CrMoN2 (P-3m1), +2% biaxial strain in the (0001) plane / DFT-PBEsol / cell parameter a: 2.821 Å / unit-cell parameter c: 5.297 Å / theoretical density: 8.003 g cm⁻³ / avg. NN distance rNN: 2.070 Å / minimum first-shell coordination distance d_min of Mo: 2.161 Å / d_max from Mo to its first coordination shell: 2.161 Å
bcc Fe (Im-3m) / DFT-PBE / cell volume per atom: 11.5 Å3/atom; vs expt.: volume = 11.76 Å³/atom (298 K, diffraction)
PtSe2, sheet, -1% biaxial strain in its plane / DFT-r2SCAN / conduction band minimum below the vacuum level: 4.41 eV
IrPtCo2Cu2 (No. 156), +1.5% uniaxial strain along [0001] / AM05 / magnetic moment: 0.66 μB per atom
KScHf2O6 (No. 25), on the lattice of KScTi2O6 / DFT-PBEsol / computed electronic band gap: 3.57 eV
InS, 2D form / HSE06@PBE / computed Eg (direct): 2.876 eV
CoNi2Al3 (No. 123), +4.5% shear strain between [100] and [001] / PET-MAD-S 1.6 (machine-learned potential) / elastic strain energy: 10.25 meV atom⁻¹ / τ: 6.314 GPa
MgZn3O4 (No. 6) / DFT-PBE / conduction-band effective mass: 0.21 mₑ
C40 WSi2 / DFT-HSE06 / computed Eg (direct): 1.152 eV
Tl3BiF6 (No. 225), at 0.5 GPa / PBE0 / computed Eg (direct): 4.331 eV
BaAl2TiO6 (R32) / rigid-ion Morse (force field) / min. optical phonon freq. at Γ (imag. as negative): -202.6 1/cm
MgZnO2 (No. 31) / MACE-MPA-0 (machine-learned potential) / cell volume per atom: 12.3 Å3/atom
CdZnTe2 (No. 122) / Stillinger-Weber (force field) / energy per atom referenced to the P-4m2 structure: -3.72 meV atom⁻¹
Mg2Hg3Zn3S8 (No. 156), -1% biaxial strain in the (0001) plane / MACE-MPA-0 (machine-learned potential) / elastic strain energy: 1.447 meV atom⁻¹ / average in-plane stress (σxx + σyy)/2 (tensile > 0): -1.001 GPa
Sr4RuIrO8 (No. 12), -3% biaxial strain in the (010) plane, other dimensions held / DFT-PBEsol (remark: doubtful) / magnetic moment: 0.02 μB per atom
Nb3AsP2 (No. 43) / DFT-r2SCAN / theoretical density: 6.983 g cm⁻³ / avg. NN distance rNN: 2.553 Å / cell parameter a: 4.775 Å / unit-cell edge length b: 14.32 Å / unit-cell parameter c: 11.56 Å